Within HSE06, Ba2Ag2Bi2Se3S3 [Pm] is found to have a calculated Eg of 1.73 eV.

Within AM05, KNaSrCaCl6 [R3] (remark: doubtful: it includes the strain energy of another functional's geometry) is found to have a heat of formation of -2.16 eV atom⁻¹.

In2Al6As6BiSb [Cm] was studied in PBEsol, where its V/N equals 26.0 A^3/atom.

FeZrF6 [Fm-3m] was studied in r2SCAN, where its net magnetic moment μ equals 0.50 μB/atom.

Ga5Al3Se7S [P3m1] (at 2 GPa) was studied in LDA, where its reciprocal of the direction-averaged inverse hole effective mass equals 0.310 m_0.

In experiments on CePd2In (P63/mmc), the ordered moment is 0.11 μB (for Ce, In NMR and NQR in the antiferromagnetic state). Within LDA, CePd2In [Fm-3m] is found to have a near-Fermi-level density of states (DOS, window half-width ≈ 0.2 eV) of 1.699 states/eV per atom, an average band velocity magnitude at EF of 2.191 10⁵ m/s, a near-EF spin polarization of 31.94 % and a maximum local spin moment of 0.330 Bohr magnetons.

Au2Ga [Fm-3m] was studied in AM05, where its C44 equals 18.94 GPa, its Poisson's ratio (Hill) equals 0.460, its polycrystalline longitudinal sound velocity equals 3.053 km/s, its aggregate shear-wave velocity VS equals 0.834 km/s and its Debye characteristic temperature from elastic data equals 107.4 K.

Ru2NiAl [P4/mmm] was studied in PBEsol (remark: without LO-TO splitting), where its highest phonon wavenumber at q = 0 (without LO–TO splitting) equals 365 cm^-1.

Mn2FeGa [F-43m] was studied in PBEsol (remark: doubtful), where its V/N equals 11.4 A^3/atom.

Within LDA, Pb2CdSnTe4 [P4/mmm] (P4mm order with 57% unlike pairs) (remark: doubtful: it includes the strain energy of another functional's geometry) is found to have a ΔE relative to the P4mm ordered structure (29% unlike pairs) of 5.806 meV atom⁻¹.

Within mBEEF, Ti2Pt3S4Se6 [P3m1] (at 8 GPa) is found to have a calculated Eg of 0.00 eV.

KHBr2 [I4/mcm] was studied in BEEF-vdW, where its C13 equals 5.52 GPa, its C33 equals 17.49 GPa, its C44 equals 4.51 GPa, its Poisson's ratio (Hill) equals 0.272, its polycrystalline longitudinal sound velocity equals 2.708 km/s and its aggregate shear-wave velocity VS equals 1.517 km/s.

Fe5Sn [Cmmm] was studied in r2SCAN, where its near-Fermi-level density of states (DOS, window half-width ≈ 0.2 eV) equals 0.622 states/eV per atom, its near-EF spin polarization equals -46.66 % and its maximum local spin moment equals 2.775 Bohr magnetons.

FePtPdNi5 [P4/mmm] was studied in LDA, where its net magnetic moment μ equals 0.79 μB/atom.

Within HSE06, ZrHf2GeO8 [Cm] (on the lattice of ZrTi2GeO8) is found to have a calculated min. direct gap of 6.119 eV.

Within HSE06, VMn3Te8 [R-3m] is found to have a net magnetic moment μ of 0.89 μB/atom.